1. LiSrAs (Pnma, #62): r²SCAN+rVV10 density 4.10 g/cm³, energy above competing phases -68 meV/atom, cohesive energy 3.43 eV/atom
2. YMnO3 (P21/c, #14): r²SCAN+U+rVV10 calculated least direct gap 2.21 eV; vs measured: YMnO3 (hexagonal, P63cm): optical gap = 1.28 eV (single crystal, 298 K, absorption edge)
3. KH4Cl5 (P4/nbm, #125): r²SCAN+rVV10 calculated band gap 6.26 eV
4. Na3Mn2O5 (P-1, #2): DFT (r2SCAN) net magnetic moment 0.00 μB/atom
5. LuMgO(BO3) (C2/m, #12): DFT (PBE) net magnetic moment 0.00 μB/atom
6. LaOSe (P21/c): G0W0@r²SCAN (with r²SCAN's spin-orbit coupling added) calculated least direct gap by G0W0 with spin-orbit coupling 2.47 eV, calculated excess of the least direct gap over the band gap by G0W0 with spin-orbit coupling 0.74 eV
7. MnAu4 (Pnma, #62): DFT (PBE) volume 17.4 Å³/atom
8. UOsB4 (Pbam, #55): DFT (r2SCAN) formation energy -0.53 eV/atom
9. inverse spinel MgIn2S4 (Imma, #74): DFT (r2SCAN) bulk modulus 74 GPa
10. Sc5U3S8 (R-3m, #166): r²SCAN+rVV10 density 6.53 g/cm³, energy above competing phases 45 meV/atom, cohesive energy 5.94 eV/atom, states at Fermi level 0.78 per eV per atom
11. NaSbSe2 (C2/c, #15): r²SCAN+rVV10 volume 26.4 Å³/atom
12. Mn9O8F2 (P2, #3): r²SCAN+U volume 14.3 Å³/atom
13. Mo2IrB2 (Pnnm, #58): DFT (PBE) volume 11.3 Å³/atom; vs measured: volume = 11.20 Å³/atom (diffraction)
14. CsCr2F6 (P212121, #19): r²SCAN+rVV10 largest altermagnetic splitting 0.01 eV, mean altermagnetic splitting 0.002 eV, lead of the best altermagnetic order over the best other 0.0 meV per magnetic atom
15. NaCuSe (F-43m, #216): DFT (r2SCAN) formation energy -0.54 eV/atom
16. EuYbPCl (R-3m, #166): r²SCAN, from the elastic constants longitudinal sound speed of a polycrystal 3.46 km/s, shear sound speed of a polycrystal 2.14 km/s, Debye temperature from the elastic constants 239 K
17. TiMn6Ga2Ge4 (P6/mmm, #191): DFT (r2SCAN) volume 14.0 Å³/atom
18. 6H-perovskite Ba4Sb2O9 (P63/mmc, #194): DFT (r2SCAN) volume 17.6 Å³/atom
19. Mg3ZrCu2Hg2 (P4mm, #99): DFT (r2SCAN) bulk modulus 78 GPa
20. Lu2MgZr4O12 (P1): DFT (r2SCAN) formation energy -3.66 eV/atom
21. K2Na(OH)3·6H2O (Cmm2, #35): r²SCAN+rVV10 formation energy -1.24 eV/atom
22. KC2N3 (Amm2): DFT (r2SCAN) volume 21.6 Å³/atom; vs measured: KC2N3 (P21/c): volume = 15.18 Å³/atom (diffraction)
23. CsNi3Sn5 (R-3m, #166): DFT (r2SCAN) density 5.63 g/cm³, energy above competing phases 105 meV/atom, cohesive energy 3.58 eV/atom, states at Fermi level 0.55 per eV per atom
24. Ba2NiTeO6 (Fm-3m, #225): DFT (r2SCAN) calculated band gap 1.91 eV